modified-fluorite ruthenium dioxide by DFT (PBE) -> density of states within about 0.4 eV of the Fermi level 0.539 states/eV per atom
wurtzite AlN in P63mc, -0.75% uniaxial strain along [11-20] by DFT (PBEsol) -> lattice constant a 3.113 Å, lattice constant c 4.991 Å, density 3.265 g/cm³, mean distance to the nearest neighbour 1.888 Å, shortest distance from Al to its first shell of neighbours 1.888 Å, longest distance from Al to its first shell of neighbours 1.903 Å [experiment: unstrained AlN (wurtzite, P63mc): a = 3.112 Å (300 K), density 3.2 g/cm³ (technical-grade ceramic, approximate guide value)]
MoSb in P63/mmc, on the lattice of CrSb by DFT (PBE) -> density of states within about 0.2 eV of the Fermi level 1.144 states/eV per atom, mean Fermi velocity 3.093 10⁵ m/s, largest spin moment on one atom 0.000 μB
monoclinic Ge5Si3 in Cm by PET-OMAD-S (machine-learned potential) -> volume 21.6 Å³/atom
Au2Pb in Fd-3m, +3.6% biaxial strain in the (110) plane, other dimensions held by DFT (r2SCAN) -> mean in-plane stress, positive in tension 5.710 GPa
orthorhombic GaB3N3P in Pmm2 by GFN1-xTB (tight binding) -> volume 12.0 Å³/atom
10H-ZnS in P63mc, +0.5% biaxial strain in the (0001) plane by Stillinger-Weber (force field) -> energy relative to the unstrained cell 0.305 meV/atom, mean in-plane stress, positive in tension 0.483 GPa
trigonal GaAl4BN6 in P3m1 by AM05 -> volume 9.9 Å³/atom
tetragonal La2FeAlO6 in P4/mmm by PET-OMat-S (machine-learned potential) (remark: without LO-TO splitting) -> highest zone-center phonon 679 cm-1
Ti2Si2S4TeSe3, two-dimensional crystal, using the Sn2Si2S4TeSe3 cell parameters by DFT (PBE) (remark: doubtful: a control may not isolate what it is meant to, or may not be quite as described) -> work function 5.41 eV
rhombohedral CoZnOTe in R3m, biaxially strained by -0.5% in the (0001) plane by DFT (PBE) -> density of states within about 0.2 eV of the Fermi level 0.532 states/eV per atom, mean Fermi velocity 2.241 10⁵ m/s, energy relative to the unstrained cell 0.432 meV/atom, mean in-plane stress, positive in tension -0.766 GPa
face-centered cubic tantalum by DFT (PBEsol) -> density of states within about 0.2 eV of the Fermi level 1.202 states/eV per atom, mean Fermi velocity 5.714 10⁵ m/s, energy relative to the bcc structure 260.0 meV/atom
monoclinic Mg2Nb2CrO8 in C2/c by PBE+U -> formation energy -2.91 eV/atom
cubic Ni2MnIn in Fm-3m by DFT (PBE) -> density of states within about 0.2 eV of the Fermi level 0.690 states/eV per atom, mean Fermi velocity 4.574 10⁵ m/s, spin polarisation near the Fermi level -34.80 %, largest spin moment on one atom 3.582 μB [experiment: ordered moment 3.7 μB (for Mn, 15 K, XMCD)]
calcite-type GaBO3 in R-3c, +1.2% biaxial strain in the (0001) plane by PET-MAD-S 1.6 (machine-learned potential) -> energy relative to the unstrained cell 3.876 meV/atom, mean in-plane stress, positive in tension 5.923 GPa
orthorhombic NbTiSi2 in Cmmm by DFT (PBE) -> shear modulus (Hill average) 66.44 GPa, Young's modulus (Hill average) 173.1 GPa
Ga4ScAlN6 in Cm by DFT (r2SCAN) -> electron effective mass 0.23 m_e
tetragonal FeNi3CuAl3 in P4mm by WC -> formation energy -0.42 eV/atom
cubic LiCo2Sn in Fm-3m by DFT (r2SCAN) -> bulk modulus 141 GPa
trigonal GeSi4C in P3m1, biaxially strained by +1% in the (0001) plane by DFT (PBEsol) -> volume 17.3 Å³/atom
α-quartz germanium dioxide by TASK -> theoretical smallest direct gap 5.333 eV [experiment: band gap 6.6 eV (hexagonal, quartz type)]
cubic perovskite cesium cadmium fluoride in Pm-3m, biaxially strained by -1% in the (001) plane by PET-OMat-S (machine-learned potential) -> energy relative to the unstrained cell 1.252 meV/atom, mean in-plane stress, positive in tension -1.079 GPa
hexagonal GaP (gallium phosphide) in P63mc, under 10 GPa pressure by DFT (LDA) -> lattice constant a 3.685 Å, lattice constant c 6.094 Å, density 4.666 g/cm³, mean distance to the nearest neighbour 2.264 Å, mean distance from the Ga site to its 4 nearest neighbours 2.266 Å [experiment: GaP (P63mc): a = 3.842, c = 6.335 Å (nanostructure, synchrotron X-ray diffraction); GaP (zincblende, F-43m) at ambient pressure: density 4138 kg/m³ (298 K)]
rhombohedral In3GaSe2S2 in R3m by MACE-MPA-0+D3(BJ) (machine-learned potential) (remark: without LO-TO splitting) -> highest zone-center phonon 286 cm-1
monoclinic Al2S3 (aluminum sulfide) in Cc by DFT (r2SCAN) (remark: without LO-TO splitting) -> highest zone-center phonon 508 cm-1
HfZrGeTiO8 in I-4, on the lattice of HfZrGeSiO8 by SevenNet-0+D3(BJ) (machine-learned potential) -> elastic constant C44 55.61 GPa
tetragonal WCrO4 in P-421m, biaxially strained by +3% in the (110) plane by PET-OMat-S (machine-learned potential) (remark: doubtful: it relaxed to a cell whose proportions differ from the given one's by over 8%) -> volume 11.8 Å³/atom
cubic Pt2Hg2O7 in Fd-3m, -1% uniaxial deformation along [001] by DFT (PBE) -> density 10.92 g/cm³, mean distance to the nearest neighbour 2.059 Å, shortest distance from Pt to its first shell of neighbours 1.991 Å, longest distance from Pt to its first shell of neighbours 1.999 Å, mean transverse strain 0.324 %
monoclinic TiRuO4 in P21/c by MACE-MPA-0 (machine-learned potential) -> shear modulus (Hill average) 97.76 GPa, Young's modulus (Hill average) 259.0 GPa
rhombohedral Ta4NbC5 in R-3m, biaxially strained by +3% in the (0001) plane by DFT (LDA) -> strain normal to the (0001) plane -2.187 %
orthorhombic IrPtGe2 in Pmn21, +1.6% biaxial (001) strain at constant perpendicular cell length by DFT (r2SCAN) -> theoretical band gap 0.00 eV
monoclinic GeHf2N4 in Pm by PET-OMat-S+D3(BJ) (machine-learned potential) (remark: without LO-TO splitting) -> highest zone-center phonon 871 cm-1